Computed values

Hg2PI (R3m), sheet, 3 layers
functional: PBE+D3(BJ)
remark: doubtful
work function: 3.63 eV

Cr2CO (P-6m2), (11-20) surface, 6.8 Å film
functional: AM05
remark: doubtful
work function: 4.20 eV

tetragonal Ta2V (110) (#139), 11.2 Å thick film
functional: vdW-DF-cx
work function: 4.86 eV

orthorhombic Sr2Pt2Cd (100) (#71), 4.5 Å thick film
functional: LDA
work function: 3.36 eV

Au, (111) thin film, ca. 12 Å thick
functional: PBE
work function: 5.44 eV

bcc Fe (001) (#229), 17.0 Å thick film
functional: PBE
work function: 3.88 eV
expt.: work function = 4.67 eV ((001) face)

costibite CoSbS (Pmn21), (010) surface, 9.7 Å film
functional: LDA
work function: 4.45 eV

delafossite CuInO2 (10-10) (#166), 5.8 Å thick film
functional: PBE
work function: 5.55 eV

Ca3Hg2, (100) thin film, around 8 angstroms thick, outermost mercury swapped out for thallium
functional: PBEsol
work function: 3.16 eV

NiCu5 (C2/m), (010) surface, 15.1 Å film
functional: r²SCAN
work function: 4.39 eV

tetragonal LiGe (001) (#141), 11.4 Å thick film
functional: PBEsol
work function: 3.39 eV

hexagonal MoRuN2 (11-20) (#194), 7.2 Å thick film
functional: PW91
work function: 4.50 eV